First-principles data

Mo2S3Se (P2_1/m), free-standing 2D crystal, 2 layers
functional: PBE+D3(BJ)
calculated min. direct gap: 1.472 eV

PtS2 (platinum disulfide) (P-3m1), free-standing 2D crystal, 3 layers
functional: hybrid DFT (HSE06)
calculated min. direct gap: 1.734 eV

(100) Ge4Si surface (C2/m), 11.5 Å film, hydrogen-capped
functional: HSE06@PBE
calculated min. direct gap: 1.768 eV
measured: Si0.2Ge0.8 (hexagonal (lonsdaleite, 2H) random alloy, P63/mmc): band gap 0.57 eV (nanostructure, 4 K, photoluminescence)

HfS3 (hafnium trisulfide) (P2_1/m), free-standing 2D crystal, 3 layers
functional: PBE0@PBE
calculated min. direct gap: 2.727 eV
measured: HfS3 (monoclinic ZrSe3-type, P21/m): smallest direct gap 2.3 eV (nanostructure, UV-vis-NIR absorption)

HfZrO4 (P21), (100) surface, 10.1 Å film
functional: hybrid DFT (HSE06)
calculated min. direct gap: 4.957 eV

(10-10) K2Sb2HfS6 surface (P-3), 17.6 Å film
functional: B3LYP+D3(BJ)
calculated min. direct gap: 2.702 eV

Cu2InGaO4 (P-3m1), (11-20) surface, 6.3 Å film
functional: DFT-PBEsol
calculated min. direct gap: 0.572 eV

(0001) beta-silicon nitride surface, 4.4 Å film
functional: WC
calculated min. direct gap: 1.212 eV
measured: bulk Si3N4 (γ, spinel, Fd-3m): band gap 5.05 eV (direct)

(100) Zn4Se2TeS surface (I-42m), 14.2 Å film
functional: HSE06@PBE
calculated min. direct gap: 1.523 eV

wurtzite zinc oxide (P6_3mc)
functional: DFT (LDA)
calculated min. direct gap: 0.726 eV
measured: band gap 3.4 eV (0 K)

(100) GaInAs2 surface (Pmn2_1), 6.2 Å film
functional: DFT-PBE
calculated min. direct gap: 0.498 eV
measured: Ga0.5In0.5As (alloy, F-43m): band gap 0.72 eV (polycrystal, 300 K, direct, n = 5e16 to 2.5e18 cm-3, photoconductivity)

AlCl3 (aluminum chloride) (C2/m)
functional: hybrid DFT (HSE06)
calculated min. direct gap: 6.624 eV

3R-molybdenum diselenide (R3m)
functional: HSE06@PBE
calculated min. direct gap: 2.152 eV
measured: MoSe2 (2H, P63/mmc): smallest direct gap 1.69 eV (single crystal, 77 K, A exciton series limit, E perpendicular to c, exciton absorption series)

SnS2 (tin disulfide) (Fd-3m), (001) surface, 5.3 Å film
functional: HSE06@PBE
calculated min. direct gap: 2.107 eV
measured: bulk SnS2 (CdI2 type (C6), P-3m1): smallest direct gap 2.88 eV (direct transition, optical absorption)

(11-20) Mg2PCl surface (P-6m2), 11.2 Å film
functional: HSE06@PBE
calculated min. direct gap: 2.470 eV

PbBr2 (lead bromide) (P3m1)
functional: rVV10
calculated min. direct gap: 2.224 eV
measured: PbBr2 (Pnma): optical gap 3.97 eV (8 K, polarized reflectance)